Simulation summary

Crystal, Space group, System, Functional, Remark, Result, experiment
Hg3Zn2S5, R3m, -, DFT-PBEsol, doubtful, "average lattice thermal conductivity at 300 K 1.130 W/(m·K); c-axis lattice thermal conductivity at 300 K 0.655 W/(m·K); mean phonon thermal conductivity κph at 300 K, excluding phonon-isotope scattering 1.145 W/(m·K)", -
Al₂GaMn, "I4/mmm, #139", -, DFT-PBEsol, -, magnetization M 0.5 μB per atom, -
TeSe₃O, "P1, #1", -, DFT-PBEsol, -, ΘD (elastic) 177.1 K, -
WCrSb₄, "I422, #97", -, DFT-PBEsol, -, magnetization M 0.4 μB per atom, -
TiWN2, Pmmn, -, DFT-PBEsol, -, density of states within about 0.2 eV of the Fermi energy 0.192 states/eV per atom, -
Au₄CaBaSi₄, "Cmmm, #65", -, SevenNet-0 (machine-learned potential), -, mean atomic volume 21 A^3/atom, -
Au₂Ni₂La₃, "C2/m, #12", -, DFT-HSE06, -, theoretical VBM–CBM gap 0.0 eV, -
Ag₂Te₂Se, "C2/m, #12", -, DFT-HSE06, -, density of states within about 0.2 eV of the Fermi energy 0.358 states/eV per atom, -
NiSrF₆, "R3̄m, #166", under 4 GPa pressure, DFT-r2SCAN, -, mean atomic volume 11 A^3/atom, NiSrF6 (R-3m) at ambient pressure: volume 12.02 Å³/atom (diffraction)
Sn2GeSi5, P-42m, -, HISS, without LO-TO splitting, top zone-centre optical mode 464 cm-1, -
ZrIn₂F₆, "C2/m, #12", [100] axis strained uniaxially by +1%, HISS, -, theoretical minimum vertical band gap 4.085 eV, -
Ga₄HgZnAg₂Y₂, "C222, #21", -, DFT (LDA), -, heat of formation -0.5 eV per atom, -
HfSeH₂, "R3m, #160", "(0001) biaxial strain, ε∥ = -2.25%, ε⊥ = 0", WC, -, theoretical VBM–CBM gap 0.2 eV, -
GaAlTe₃, "Cc, #9", "biaxial ε∥ = +2%, (100) plane", DFT-HSE06, -, mean atomic volume 34 A^3/atom, -
AgMnF₆, "R3̄, #148", -, CHGNet 0.3.0 (machine-learned potential), -, wavenumber of the lowest-lying optical phonon at the Brillouin zone centre (negative if imaginary) 80.07 cm-1, -
Al₄In₂N₃P₃, "P3m1, #156", -, HISS, -, theoretical minimum vertical band gap 0.831 eV; directionally averaged hole effective mass (harmonic mean) 0.425 m₀, -